Simulation summary

orthorhombic LaAg2Si2 (Fmmm, no. 69) by PET-OMat-S (machine-learned potential) → volume per atom 20 Å^3/atom [experiment: LaAg2Si2 (I4/mmm): volume 19.63 Å³/atom (diffraction)]
orthorhombic Rb2Se (Fdd2, no. 43), on the lattice of Cs2Se by EV93 → theoretical direct band gap 1.963 eV
tetragonal SnSi2 (I-4m2, no. 119) by DFT-r2SCAN (remark: doubtful: two programs disagree under PBEsol) → average lattice thermal conductivity at 300 K 49.26 W/mK, κ_lat ⊥ c at 300 K 54.37 W/mK, κ_l,avg (300 K, no isotope scattering) 55.50 W/mK
BeZnGe2As4 (I-4), -1% uniaxial strain along [110] by DFT-HSE06 (remark: without LO-TO splitting) → highest optical phonon frequency at Γ 522 1/cm